{"compound": "monoclinic GdSbO4", "space_group": "P2/c, No. 13", "method": "PBEsol+U", "largest local magnetic moment (spin contribution) [Bohr magnetons]": 6.848}
{"compound": "triclinic CaGe2O5", "system": "C replacing O (site 4 of 5), 10% C-doped", "method": "r2SCAN", "remark": "doubtful: two programs disagree under PBEsol", "largest local magnetic moment (spin contribution) [Bohr magnetons]": 1.072}
{"compound": "orthorhombic WHfMn2O8", "space_group": "Cmmm, No. 65", "method": "optB88-vdW", "remark": "not the ground state", "largest local magnetic moment (spin contribution) [Bohr magnetons]": 3.562}
{"compound": "rhombohedral VMgN2", "space_group": "R-3m, No. 166", "system": "(10-10) surface plane, thickness t = 6.7 Å", "method": "r2SCAN+D3(BJ)-ATM", "largest local magnetic moment (spin contribution) [Bohr magnetons]": 1.256}
{"compound": "rhombohedral TlRuF6", "space_group": "R-3m, No. 166", "method": "r2SCAN+SOC", "largest local magnetic moment (spin contribution) [Bohr magnetons]": 2.174, "largest magnitude of the atomic orbital moment μ_L [Bohr magnetons]": 0.030}
{"compound": "HfNb2Cr2N5", "space_group": "R3m", "method": "vdW-DF-cx", "largest local magnetic moment (spin contribution) [Bohr magnetons]": 2.438}
{"compound": "hexagonal NiNb3S6", "space_group": "P6_322, No. 182", "method": "HSE06", "largest local magnetic moment (spin contribution) [Bohr magnetons]": 1.467}
{"compound": "ZnWO4", "space_group": "P2/c", "system": "Ru substituting for W, 1 in 4", "method": "r2SCAN", "remark": "doubtful", "largest local magnetic moment (spin contribution) [Bohr magnetons]": 0.992}
{"compound": "orthorhombic NpNaCO5", "space_group": "Pmn2_1, No. 31", "system": "(100) surface plane, thickness t = 9.7 Å", "method": "HSE06", "largest local magnetic moment (spin contribution) [Bohr magnetons]": 1.544}
{"compound": "A-type Y2O3", "system": "Ta replacing Y, sublattice concentration 1/18", "method": "r2SCAN", "remark": "doubtful", "largest local magnetic moment (spin contribution) [Bohr magnetons]": 0.752}
{"compound": "monoclinic CoCu2GeO5", "space_group": "C2/m, No. 12", "method": "HSE06", "remark": "doubtful", "largest local magnetic moment (spin contribution) [Bohr magnetons]": 2.703}
{"compound": "monoclinic Cr2MnAg2S6", "space_group": "C2/m, No. 12", "system": "(010) surface plane, thickness t = 15.4 Å", "method": "TASK", "largest local magnetic moment (spin contribution) [Bohr magnetons]": 3.669}
{"compound": "YIr2O6", "space_group": "P-31m", "method": "r2SCAN", "remark": "not the ground state", "largest local magnetic moment (spin contribution) [Bohr magnetons]": 0.747, "average DOS within approximately ±0.2 eV of the Fermi level [states/eV per atom]": 0.211, "spin polarization near the Fermi level [%]": -84.53}
{"compound": "monoclinic VSi2O6", "space_group": "C2/c, No. 15", "method": "HSE12s", "largest local magnetic moment (spin contribution) [Bohr magnetons]": 0.841}
{"compound": "rhombohedral Co3CrMg2S8", "space_group": "R-3m, No. 166", "method": "r2SCAN", "remark": "not the ground state", "largest local magnetic moment (spin contribution) [Bohr magnetons]": 2.815}
{"compound": "monoclinic Pd2CrO6", "space_group": "C2/m, No. 12", "method": "r2SCAN+rVV10", "largest local magnetic moment (spin contribution) [Bohr magnetons]": 1.946}
{"compound": "MnSn4TeSe4", "space_group": "I4/m", "method": "PBEsol", "largest local magnetic moment (spin contribution) [Bohr magnetons]": 4.190, "energy of mixing ΔE_mix (reference states: MnSn4Te5 and MnSn4Se5, both in space group I4) [meV per atom]": 10.02}
{"compound": "tetragonal NdSeF", "space_group": "P4/nmm, No. 129", "method": "TM", "largest local magnetic moment (spin contribution) [Bohr magnetons]": 2.860}
{"compound": "wurtzstannite MnCu2GeS4", "method": "PBEsol", "largest local magnetic moment (spin contribution) [Bohr magnetons]": 4.012, "observed": "ordered moment 4.3 μB (for Mn, neutron diffraction)"}
{"compound": "tetragonal U2O2Te", "space_group": "I4/mmm, No. 139", "method": "PBEsol+U", "largest local magnetic moment (spin contribution) [Bohr magnetons]": 2.156}
{"compound": "trigonal CrLiCs2Br6", "space_group": "P-3m1, No. 164", "system": "(11-20) surface plane, thickness t = 11.2 Å", "method": "HSE12s", "largest local magnetic moment (spin contribution) [Bohr magnetons]": 3.108}
{"compound": "cubic Cr2MnSe4", "space_group": "Fd-3m, No. 227", "method": "PBEsol+U", "largest local magnetic moment (spin contribution) [Bohr magnetons]": 4.474}
{"compound": "tetragonal RhCs2F4Cl2", "space_group": "I4/mmm, No. 139", "method": "r2SCAN+D3(BJ)", "largest local magnetic moment (spin contribution) [Bohr magnetons]": 0.665}
{"compound": "monoclinic Al2CaO4", "space_group": "P2_1/m, No. 11", "system": "Nb replacing Al (site 2 of 2), sublattice concentration 1/8", "method": "mBEEF", "remark": "doubtful: differences from other cells or methods may come from unequal k-meshes, smearings or other settings", "largest local magnetic moment (spin contribution) [Bohr magnetons]": 1.372}